Computed values

formula; symmetry; case; observed; functional; remark; result
SnBeCu2Te4; No. 82; -; -; HSE06 hybrid DFT; -; theoretical minimum direct energy gap 0.96 eV
cubic perovskite BaNbO3; Pm-3m; -; -; r2SCAN meta-GGA; -; "density 6.70 g/cc; decomposition energy ΔE_d (compound minus competing phases) -19 meV per atom; E_coh 6.51 eV/atom"
ZnCu2SiTeSe3; No. 8; -; -; HSE06 hybrid DFT; -; theoretical bandgap 1.37 eV
ThNd3N4; No. 65; -; -; r2SCAN meta-GGA; -; volume per atom 17.2 Å³/atom
Ag3Sc; No. 59; -; -; r2SCAN meta-GGA; -; bulk elastic modulus 99 GPa
αII-VO5P; -; -; -; HSE06 hybrid DFT; -; theoretical minimum direct energy gap 3.70 eV
Ag3KTe2; No. 12; (001) surface plane; -; r²SCAN+rVV10; -; surface energy γ 0.31 J/m^2
MgSm2S4; No. 227; -; -; r²SCAN+rVV10; 4f moments left out; magnetic moment 0.00 μ_B/atom
Sr5Ge2N6; No. 15; -; -; r2SCAN meta-GGA; -; "κ_lat along the a axis at room temperature from the phonon Boltzmann equation in r2SCAN 1.26 W/(m·K); κ_L along b at room temperature (r2SCAN, phonon BTE) 1.10 W/(m·K); lattice thermal conductivity along the c axis at room temperature (BTE, r2SCAN) 1.06 W/(m·K); mean free path above which phonons carry half of the heat at room temperature (Boltzmann transport, r²SCAN) 2.0 nm; mean κ_lat at room temperature with no phonon–isotope scattering (r2SCAN phonon BTE) 1.15 W/(m·K); relative weight of four-phonon processes in the scattering of heat-conducting phonons at room temperature (r2SCAN Boltzmann transport) 17.0 %"
Ti2CaO4; No. 63; -; -; r²SCAN+U; -; "largest local moment 0.64 Bohr magnetons; saturation magnetisation μ_0M_s 0.00 T; magnetic energy difference ΔE = E_other − E_FM (lowest-energy other order) -112 meV per magnetic atom"
W2CuAl5; P4/mmm; -; -; r2SCAN meta-GGA; -; theoretical bandgap 0.00 eV
Hg2GeSe4; I-4; -; volume = 25.93 Å³/atom (diffraction); r²SCAN+rVV10; -; volume per atom 26.4 Å³/atom